SevenNet-0 (machine-learned potential) run on Ruddlesden-Popper strontium orthostannate in I4/mmm, -2.4% isotropic strain within the (100) plane (remark: without LO-TO splitting) finished: highest-frequency Γ mode without LO–TO splitting = 733 cm-1
rev-vdW-DF2 run on ordered Sn0.5Ge0.5O in P4/nmm, +1% [110] uniaxial strain (remark: without LO-TO splitting) finished: highest-frequency Γ mode without LO–TO splitting = 518 cm-1
GFN1-xTB (tight binding) run on ordered Si0.5Ge0.5 in P-3m1, +1.5% isotropic strain within the (0001) plane (remark: without LO-TO splitting) finished: highest-frequency Γ mode without LO–TO splitting = 412 cm-1; vs observed: Si0.5Ge0.5 (diamond-type random alloy, Fd-3m): highest zone-centre phonon 490 cm⁻¹ (film, 300 K, Raman scattering)
r²SCAN run on cubic elpasolite CLLB (remark: without LO-TO splitting) finished: highest-frequency Γ mode without LO–TO splitting = 205 cm-1